DFT results

Task: estimate the DFT-r2SCAN result for SrLu$_2$O$_4$ in No. 10.
Answer: V/N 16 Å^3/atom

Q: What does DFT-PBE give for LiYSe$_2$ in No. 186?
A: The V/N is 23 Å^3/atom.

Q: What does DFT-r2SCAN give for Ba$_3$Pb$_3$V$_4$O$_{16}$ in No. 146?
A: The V/N is 15 Å^3/atom.

Q: What does DFT-r2SCAN give for K$_2$Nb$_3$Tc$_3$Se$_6$ in No. 174?
A: The V/N is 24 Å^3/atom.

Task: estimate the DFT-r2SCAN result for FeRh4Al3 in I4/mmm.
Answer: V/N 13 Å^3/atom

Q: What does DFT-r2SCAN give for NbCoAs in No. 62?
A: The V/N is 14 Å^3/atom.

Task: estimate the DFT-PBE result for Sc$_4$CuIn$_3$ in No. 229.
Answer: V/N 22 Å^3/atom

Task: estimate the r²SCAN+U result for MnCr2O6 in P21.
Answer: V/N 9 Å^3/atom

Task: estimate the DFT-r2SCAN result for Cs2ZrF6 in P63mc.
Answer: V/N 21 Å^3/atom
Experimentally, Cs2ZrF6 (P-3m1) has a volume of 19.81 Å³/atom (diffraction).

Task: estimate the DFT-r2SCAN result for Li$_2$ScAlO$_4$ in No. 10.
Answer: V/N 9 Å^3/atom

Q: What does DFT-PBEsol give for ScSn$_2$NbO$_6$ in No. 160?
A: The V/N is 14 Å^3/atom.

Q: What does r²SCAN+rVV10 give for TlCu$_4$Br$_5$ in No. 156?
A: The V/N is 24 Å^3/atom.

Q: What does r²SCAN+rVV10 give for BaHfTe$_2$Se in No. 62?
A: The V/N is 32 Å^3/atom.

Q: What does DFT-r2SCAN give for α-VO(SO$_4$)?
A: The V/N is 11 Å^3/atom.
Experimentally, VO(SO4) (P4/n) has a volume of 11.48 Å³/atom (diffraction).

Task: estimate the DFT-r2SCAN result for wurtsalt ZnZrN$_2$.
Answer: V/N 12 Å^3/atom

Q: What does DFT-PBEsol give for LiSr$_2$Rh$_3$ in No. 166?
A: The V/N is 19 Å^3/atom.